CaFeSi2O6 (C2/c) by DFT-PBEsol => a-axis length 9.934 angstrom, lattice parameter b 8.835 angstrom, cell length c 5.179 angstrom, theoretical density 3.733 g/cm^3, mean distance to the closest neighbouring atom 1.738 angstrom, lattice angle β of the conventional cell 103.8 degrees; vs experiment: a = 9.851, b = 9.021, c = 5.252 Å (powder XRD, on the paper's own axes), density 3.5 g/cm³ (hedenbergite, specific gravity, natural mineral)
Al4PAs3 (P-4m2) by WC => computed band gap 1.22 eV
cubic SrF2 (Fm-3m) by DFT-PBE (remark: without LO-TO splitting) => highest-frequency Γ mode without LO–TO splitting 271 1/cm; vs experiment: highest zone-centre phonon 383 cm⁻¹ (fluorite, 300 K)
ZnCdAl (P4mm), -1% uniaxial strain along [110] by SCAN => mean density of states in a window of roughly ±0.2 eV centred on EF 0.255 states/eV per atom, average band velocity magnitude at EF 10.91 10⁵ m/s
GaSn (Imm2, no. 44), +1% biaxial strain in the (001) plane by DFT-PBE => a-axis length 5.532 angstrom, lattice parameter b 16.85 angstrom, cell length c 3.106 angstrom, theoretical density 6.486 g/cm^3, mean distance to the closest neighbouring atom 2.855 angstrom, shortest Ga–neighbor distance in the first coordination shell 2.755 angstrom
bcc wolfram by DFT-PBE => volume per atom 16.1 Å^3/atom; vs experiment: volume 15.85 Å³/atom (298 K, diffraction)
Cd3Hg3Be5ZnS12 (P31m), -4.5% biaxial strain in the (0001) plane, other dimensions held by GLLB-SC => computed smallest direct gap 1.559 eV
Au₂FeNi (P4/mmm, no. 123) by LAK (remark: not the ground state) => magnetization M 1.01 Bohr magnetons per atom